First-principles data

We ran r2SCAN on CaTh4As5 [Immm] and found that its bulk modulus is 91 GPa.

We ran r2SCAN+rVV10 on the (20-1) facet of monoclinic In3SbS6 [P2_1/m, No. 11] and found that its surface energy is 0.4 J/m².

When tetragonal Ni4ZrP2 [P4_2/mnm, No. 136] is calculated with r2SCAN, the volume is 12 Å³ per atom.

When cubic Co2MgO4 [Fd-3m, No. 227] is calculated with r2SCAN+U, the volume is 9 Å³ per atom.

When monoclinic RbC3O3 [C2/m, No. 12] is calculated with DD-RSH-CAM with spin-orbit coupling, the calculated band gap is 2.3 eV.

When Ba2NbO4 [I4/mmm] is calculated with PBEsol, the net magnetic moment is 0.0 μB per atom.

We ran r2SCAN on hexagonal Pt2SrB [P6_222, No. 180] and found that its volume is 17 Å³ per atom.

When orthorhombic AlYTe3 [Ama2, No. 40] is calculated with r2SCAN+rVV10, the formation energy is -1.1 eV per atom.

We ran r2SCAN on trigonal AlBiTeO6 [P312, No. 149] and found that its volume is 12 Å³ per atom.

When Pb2O3 [P21/c] is calculated with Boltzmann equation in r2SCAN, the share of the lattice thermal conductivity that is tunnelling between modes at 300 K by the Boltzmann equation in r2SCAN is 19.19 %, the ratio of the lattice thermal conductivity in r2SCAN at 300 K in the best direction to that in the worst is 1.22, the lattice thermal conductivity in r2SCAN at 300 K in the worst direction is 1.75 W/(m K), the mean width of the phonons, as a share of their frequency, in r2SCAN at 300 K is 3.6 % and the mean lattice thermal conductivity at 300 K by the Boltzmann equation in r2SCAN is 1.99 W/(m K).

We ran r2SCAN on hexagonal GaNiCe [P-62m, No. 189] and found that its bulk modulus is 101 GPa, its shear modulus is 42 GPa and its Young's modulus is 110 GPa.

When CdAlBiTe [R3m] is calculated with r2SCANh, the net magnetic moment is 0.0 μB per atom.

When monoclinic BeCd2Te3 [Cc, No. 9] is calculated with phonons at Γ and the response to a field (r2SCAN+rVV10), the static permittivity, as AMSET was given it is 10.2 and the polar phonon's effective energy is 22 meV.

We ran r2SCAN on orthorhombic GaInBa2O5 [Imma, No. 74] and found that its density is 6.33 g/cm³, its energy above competing phases is -27 meV/atom and its cohesive energy is 5.09 eV/atom.

We ran r2SCAN on orthorhombic Sr6FeC2N7 [P2_12_12, No. 18] and found that its bulk modulus is 61 GPa.

We ran an independent-particle absorption spectrum (r2SCAN, shifted to HSE06's gap) on alpha-SrSiO3 [C2/c] (gap: HSE06, wavelength: 589, thickness: 500) and found that its calculated height of the onset of absorption above the band gap is 0.69 eV, its refractive index at 589 nm is 1.62 and its birefringence at 589 nm is 0.027. In the lab, SrSiO3 (C2/c) shows a refractive index of 1.634 (at 656 nm, greatest principal value, immersion method).

We ran r2SCAN on rhombohedral Pt3La2P [R-3m, No. 166] and found that its volume is 19 Å³ per atom.

When hexagonal Sc2O2S [P6_3/mmc, No. 194] is calculated with HSE06, the calculated least direct gap is 3.79 eV.

We ran Boltzmann equation in r2SCAN on stannite-type ZnCu2SiTe4 and found that its share of the lattice thermal conductivity that is tunnelling between modes at 300 K by the Boltzmann equation in r2SCAN is 1.00 %, its ratio of the best direction's lattice thermal conductivity to the worst's at 300 K by the Boltzmann equation in r2SCAN is 1.26, its lattice thermal conductivity in its worst direction at 300 K by the Boltzmann equation in r2SCAN is 7.32 W/(m K), its mean width of the phonons, as a share of their frequency, at 300 K by the Boltzmann equation in r2SCAN is 1.00 % and its mean lattice thermal conductivity in r2SCAN at 300 K is 8.6 W/(m K).

When orthorhombic MnBaS2 [Pnma, No. 62] is calculated with HSE06, the calculated least direct gap is 2.83 eV.

We ran r2SCAN on In3PTe3 [Cc] and found that its density is 5.43 g/cm³, its energy above competing phases is 20 meV/atom and its cohesive energy is 2.90 eV/atom.

We ran r2SCAN on rhombohedral Zr5Sc2O13 [R3, No. 146] and found that its lattice thermal conductivity along a at 300 K by the Boltzmann equation in r2SCAN is 1.81 W/(m K), its lattice thermal conductivity along b at 300 K by the Boltzmann equation in r2SCAN is 1.81 W/(m K), its lattice thermal conductivity along c at 300 K by the Boltzmann equation in r2SCAN is 2.10 W/(m K), its free path beyond which half of the heat is carried at 300 K by the Boltzmann equation in r2SCAN is 15.4 nm, its mean lattice thermal conductivity with one isotope of each element at 300 K by the Boltzmann equation in r2SCAN is 1.91 W/(m K) and its share of the heat-carrying phonons' scattering that is by four-phonon collisions at 300 K by the Boltzmann equation in r2SCAN is 18.8 %.

We ran r2SCAN, at 300 K with vibrations on tetragonal Al4Cu3Co [P4/mmm, No. 123] and found that its volume at 300 K with vibrations by r2SCAN is 12.71 Å³ per atom.

We ran r2SCAN+rVV10 on the (01-1) facet of triclinic InSiS3 [P1, No. 1] and found that its surface energy is 0.6 J/m².